monoclinic SnS2 (P21/c) by rev-vdW-DF2 → computed lowest direct bandgap 1.421 eV; vs experiment: SnS2 (P-3m1): smallest direct gap = 2.88 eV (optical measurement)
orthorhombic ordered Cd0.5Zn0.5Se0.25Te0.75 (Fmm2), ordered variant in C2 by HSE → volume per atom 30.4 Å³/atom
trigonal In3Ga4BP8 (P3m1) by GGA-PBEsol → formation enthalpy -0.16 eV/atom
monoclinic C5H4N2Se2 (P21/m) by optPBE-vdW → volume per atom 12.4 Å³/atom
hexagonal TaWMo2Se8 (P-6m2), biaxial ε∥ = +3%, (0001) plane by DFT-LDA → computed bandgap energy 0.00 eV
monoclinic LiMgSc8Au2Zn4 (P2/m) by PET-OMat-S (machine-learned potential) (remark: without LO-TO splitting) → highest optical phonon frequency at Γ 354 cm-1
hexagonal HoSH (P-6m2) by r²SCAN → formation enthalpy -1.61 eV/atom
tetragonal Cu2RhAl3 (P4/mmm) by PET-OMAD-S (machine-learned potential) → lowest Γ-point phonon frequency excluding acoustic modes (imaginary reported as negative) 116.5 cm-1